Computed values

formula  space group  case  method  result  measured
BaSrNiWO6  F-43m  -  HSE  calculated VBM–CBM gap 4.61 eV  -
Y(O2)(OH)·3H2O  P21/m  -  r²SCAN+rVV10  calculated VBM–CBM gap 4.30 eV  -
Cs3BAs2  C2/c  -  r²SCAN+rVV10  E_f -0.56 eV atom⁻¹  -
KZr2BO2  P-3m1  -  r²SCAN  incompressibility 122 GPa  -
YPt2Cu7Au3 (031) surface  Imm2  -  r²SCAN  surface formation energy 1.39 J m-2  -
Ni3Sb2Se  Cmcm  -  r²SCAN+rVV10  incompressibility 128 GPa  -
AgMgSeI  Pca21  -  r²SCAN+rVV10  magnetic moment per atom 0.00 Bohr magnetons per atom  -
Ba2BiNbO6  R-3  -  HSE  calculated Eg^dir 3.20 eV; calculated fundamental gap including spin–orbit effects 2.75 eV; calculated density 7.14 g/cc  Ba2BiNbO6 (double perovskite, R-3): smallest direct gap = 3.24 eV (film, UV-vis transmission and reflection), band gap = 2.8 eV (film, 300 K, UV-vis-NIR absorption)
Fe3As  Pm-3n  -  r²SCAN  site magnetic moment (max.) 2.74 Bohr magnetons; net magnetization 1.88 T; magnitude of the spin polarization at the Fermi level 33 %; magnetic energy difference ΔE = E_other − EFM (lowest-energy other order) 137 meV per magnetic atom  -
Ta6Ga2Ge9As  C2  (001) surface  r²SCAN  surface formation energy 1.43 J m-2  -
Sc3Ta2S10  C2/m  -  r²SCAN+D4  E_f -1.56 eV atom⁻¹  -
CuAlTe2  Pmc21  -  r²SCAN+rVV10  volume 27.0 A^3/atom  -
TbPdGa  Pnma  -  r²SCAN  incompressibility 103 GPa  -
GeAs2O7  P-1  -  G0W0@r²SCAN  bandgap calculated with G0W0 5.95 eV  -
Hf16C15  R-3m  -  r²SCAN  incompressibility 233 GPa  -
Li2MgHf2N4  R-3m  -  r²SCANh  calculated Eg^dir 3.55 eV; calculated fundamental gap including spin–orbit effects 2.53 eV; calculated density 7.98 g/cc; formation energy ΔEcp relative to the most competing phases 9 meV/atom  -